Within DFT-LDA, La₄O (space group Pm3̄m) (remark: without LO-TO splitting) is found to have a highest-frequency Γ mode without LO–TO splitting of 288 cm⁻¹.
Within r2SCAN+D3(BJ), LiLa2AuO2Te2 (space group P-4m2) (-0.75% biaxial strain in the (001) plane) (remark: without LO-TO splitting) is found to have a highest-frequency Γ mode without LO–TO splitting of 419 cm⁻¹.
Within hybrid DFT (HSE06), SrMg₂InSn (space group I4mm) (+3.6% shear strain between [110] and [001]) (remark: without LO-TO splitting) is found to have a highest-frequency Γ mode without LO–TO splitting of 234 cm⁻¹.
CsHO (space group Cmc2₁) was studied in DFT-LDA (remark: without LO-TO splitting), where its highest-frequency Γ mode without LO–TO splitting equals 2887 cm⁻¹.
ordered Mg₀.₄Cd₀.₄Hg₀.₂Te (space group R3m) was studied in DFT (PBEsol) (remark: without LO-TO splitting), where its highest-frequency Γ mode without LO–TO splitting equals 269 cm⁻¹.
ordered Ga₀.₂₅Al₀.₇₅As₀.₂₅Sb₀.₇₅ (space group P3m1) (+2.4% uniaxial strain along [0001], other dimensions held) was studied in PET-OMAD-S (machine-learned potential) (remark: without LO-TO splitting), where its highest-frequency Γ mode without LO–TO splitting equals 326 cm⁻¹.
Within DFT (PBEsol), Rh₃Hg₂Sb (space group P3̄m1) (remark: without LO-TO splitting) is found to have a highest-frequency Γ mode without LO–TO splitting of 178 cm⁻¹.
Cs3TaO2S2 (space group Imm2) was studied in DFT (PBEsol) (remark: without LO-TO splitting), where its highest-frequency Γ mode without LO–TO splitting equals 823 cm⁻¹.
Within MACE-MPA-0 (machine-learned potential), Au₂PdZn (space group P4/mmm) (remark: without LO-TO splitting) is found to have a highest-frequency Γ mode without LO–TO splitting of 160 cm⁻¹.
Within DFT (PBEsol), MgBi₄O₈ (space group P1̄) (-2% biaxial strain in the (001) plane) (remark: without LO-TO splitting) is found to have a highest-frequency Γ mode without LO–TO splitting of 540 cm⁻¹.
Within DFT (PBEsol), Al4BAs3Sb2 (space group R3m) (at 2 GPa) (remark: without LO-TO splitting) is found to have a highest-frequency Γ mode without LO–TO splitting of 613 cm⁻¹.
Within DFT (r2SCAN), ordered In₀.₅Ga₀.₅N (space group R3̄m) (remark: without LO-TO splitting) is found to have a highest-frequency Γ mode without LO–TO splitting of 591 cm⁻¹.
In₄NAs₃ (space group P3m1) (at 6 GPa) was studied in DFT (PBEsol) (remark: without LO-TO splitting), where its highest-frequency Γ mode without LO–TO splitting equals 519 cm⁻¹.
OsRuP4 (space group P2/m) (on the lattice of OsRuAs4) was studied in DFT (PBEsol) (remark: without LO-TO splitting), where its highest-frequency Γ mode without LO–TO splitting equals 425 cm⁻¹.
Within PET-OMAD-S (machine-learned potential), TiOsIrIn (space group F-43m) (remark: without LO-TO splitting) is found to have a highest-frequency Γ mode without LO–TO splitting of 216 cm⁻¹.
WIrTiAl (space group F4̄3m) (on the lattice of NbIrTiAl) was studied in DFT (r2SCAN) (remark: without LO-TO splitting), where its highest-frequency Γ mode without LO–TO splitting equals 304 cm⁻¹.
ReFeCo (space group P3m1) was studied in DFT (r2SCAN) (remark: doubtful; without LO-TO splitting), where its highest-frequency Γ mode without LO–TO splitting equals 273 cm⁻¹.
Mg₂AsN₃ (space group Cmc2₁) was studied in DFT (PBEsol) (remark: without LO-TO splitting), where its highest-frequency Γ mode without LO–TO splitting equals 819 cm⁻¹.
HfTi₂SiC₄ (space group P3m1) (-0.8% biaxial strain in the (0001) plane) was studied in DFT (r2SCAN) (remark: without LO-TO splitting), where its highest-frequency Γ mode without LO–TO splitting equals 832 cm⁻¹.
La4AsTe3 (space group Cmmm) was studied in DFT (PBEsol) (remark: without LO-TO splitting), where its highest-frequency Γ mode without LO–TO splitting equals 171 cm⁻¹.
Within PET-OMAD-S (machine-learned potential), PtGe₂ (space group Pnnm) (+2% biaxial strain in the (001) plane) (remark: without LO-TO splitting) is found to have a highest-frequency Γ mode without LO–TO splitting of 232 cm⁻¹.
Within PET-MAD-S 1.6 (machine-learned potential), YTiRuAg (space group P4mm) (remark: without LO-TO splitting) is found to have a highest-frequency Γ mode without LO–TO splitting of 256 cm⁻¹.
Al4NAs2P (space group I-4) was studied in PET-OMAD-S (machine-learned potential) (remark: without LO-TO splitting), where its highest-frequency Γ mode without LO–TO splitting equals 572 cm⁻¹.
Within MACE-MPA-0 (machine-learned potential), Ge3C5 (space group P1) (remark: without LO-TO splitting) is found to have a highest-frequency Γ mode without LO–TO splitting of 891 cm⁻¹.
AlAs (space group P4₂/mnm) (-2.4% uniaxial strain along [110]) was studied in DFT (PBEsol) (remark: without LO-TO splitting), where its highest-frequency Γ mode without LO–TO splitting equals 377 cm⁻¹. Experiment gives unstrained AlAs (zinc blende, F-43m) a highest zone-centre phonon of 363 cm⁻¹ (Raman).
Within DFT (PBEsol), Mg₂RuGa₃ (space group R3̄m) (remark: without LO-TO splitting) is found to have a highest-frequency Γ mode without LO–TO splitting of 316 cm⁻¹.
ordered Pd₄Te₀.₅S₀.₅ (space group P4̄) was studied in DFT (PBEsol) (remark: without LO-TO splitting), where its highest-frequency Γ mode without LO–TO splitting equals 290 cm⁻¹.
Within DFT (PBEsol), W₂AgRh (space group Pmm2) (remark: without LO-TO splitting) is found to have a highest-frequency Γ mode without LO–TO splitting of 220 cm⁻¹.
InSbSeTe₂ (space group C2/m) was studied in rVV10 (remark: without LO-TO splitting), where its highest-frequency Γ mode without LO–TO splitting equals 166 cm⁻¹.
MnSn (space group P6/mmm) was studied in DFT (r2SCAN) (remark: without LO-TO splitting), where its highest-frequency Γ mode without LO–TO splitting equals 270 cm⁻¹.
Within SOGGA, HfCu (space group P4/nmm) (remark: without LO-TO splitting) is found to have a highest-frequency Γ mode without LO–TO splitting of 186 cm⁻¹.
Sn₂O₃ (space group C2/m) (+2% biaxial strain in the (001) plane, other dimensions held) was studied in r2SCAN+D3(BJ) (remark: without LO-TO splitting), where its highest-frequency Γ mode without LO–TO splitting equals 677 cm⁻¹.